Simulation summary

cubic SrYAl<sub>4</sub> (F-43m); SevenNet-l3i5 (machine-learned potential); energy of formation: -0.38 eV per atom
CuAu-ordered GaAs<sub>0.5</sub>P<sub>0.5</sub>, 1/1 superlattice; GFN1-xTB (tight binding); volume: 23.2 Å³ per atom
tetragonal MoWAl (I4mm); DFT-LDA; computed band gap: 0.00 eV
ScNi4Au (F-43m); TASK; density of states within about 0.2 eV of the Fermi level: 0.928 states/eV per atom
monoclinic SiO<sub>2</sub> (P2<sub>1</sub>/c), biaxially strained by -1.5% in the (100) plane; DFT (PBEsol); computed smallest direct gap: 5.566 eV [lab value: unstrained SiO2 (P42/mnm): optical gap = 8.75 eV (single crystal, 290 K, optical absorption threshold)]
stannite Cu2CdSiTe4 (I-42m), -1% uniaxial strain along [100]; DFT (PBEsol) (remark: without LO-TO splitting); top optical phonon: 350 cm⁻¹
monoclinic Ca<sub>6</sub>Se<sub>3</sub>Te<sub>2</sub>S (C2/m); r2SCAN meta-GGA; mean electronic relative permittivity: 5.307; long-wavelength refractive index (mean over directions): 2.304
trigonal ZnAl<sub>2</sub>SnO<sub>6</sub> (P-3m1), biaxially strained by +1.6% in the (0001) plane; HSE06+D3(BJ); computed smallest direct gap: 0.403 eV
tetragonal FePdNi (I4mm); HSE06 hybrid DFT; net moment: 1.48 μB per atom
Cd3Mg2Se2Te3 (R3m); HSE06 hybrid DFT; computed smallest direct gap: 1.371 eV
rhombohedral BeZnSeTe (R3m); PBEsol on HSE06 bands+SOC (remark: doubtful); hole mobility at 300 K (in the basal plane): 264.9 cm²/(V s); hole mobility at 300 K (along c): 81.59 cm²/(V s); hole mobility at 300 K (along the stress): 264.9 cm²/(V s); hole mobility at 300 K (across the stress, on average): 173.3 cm²/(V s)
tetragonal LiBa<sub>4</sub>CuC<sub>2</sub>O<sub>10</sub> (I-42m), -0.75% strain applied along the [100] axis; HSE06 hybrid DFT; computed band gap: 2.74 eV
monoclinic MnCoP<sub>4</sub> (P2/m); DFT (PBEsol); net moment: 0.11 μB per atom
RbCdSbBr₃Cl₃ (P1), uniaxial strain ∥ [100]: -1.6%; HSE06 hybrid DFT; computed smallest direct gap: 3.971 eV
orthorhombic HgSbS<sub>3</sub> (Cmc2<sub>1</sub>); rVV10; computed band gap: 0.00 eV
rhombohedral KNbO3 (R3m); DFT (PBEsol); volume: 12.8 Å³ per atom [lab value: KNbO3 (P4mm): volume = 12.98 Å³/atom (diffraction)]
triclinic ordered Cs<sub>0.75</sub>K<sub>0.25</sub>AgO (P1); DFT (PBEsol); lowest optical phonon at the zone centre (negative if imaginary): 24.40 cm⁻¹; mean electronic relative permittivity: 3.739; long-wavelength refractive index (mean over directions): 1.934
trigonal Cs<sub>2</sub>YScS<sub>4</sub> (P-3m1); HSE03; computed smallest direct gap: 3.396 eV
Al5Ge (Cmmm); SG4; lowest optical phonon at the zone centre (negative if imaginary): 68.47 cm⁻¹
rhombohedral IrPt<sub>3</sub>Rh<sub>4</sub> (R-3m), at 3 gigapascals; r2SCAN meta-GGA; computed band gap: 0.00 eV
orthorhombic ordered In<sub>0.75</sub>Ga<sub>0.25</sub>P<sub>0.75</sub>As<sub>0.25</sub> (Amm2), biaxially strained by +1% in the (001) plane; r2SCAN meta-GGA; computed band gap: 0.78 eV
tetragonal BaCu<sub>2</sub>Si<sub>2</sub>N (I4/mmm); WC; volume: 16.4 Å³ per atom
tetragonal BAl<sub>4</sub>As<sub>4</sub>Sb (I-4m2); DFT (PBEsol); computed band gap: 0.25 eV
tetragonal Cu<sub>4</sub>PtAl<sub>5</sub> (P4/mmm); r²SCAN+rVV10; density of states within about 0.2 eV of the Fermi level: 0.228 states/eV per atom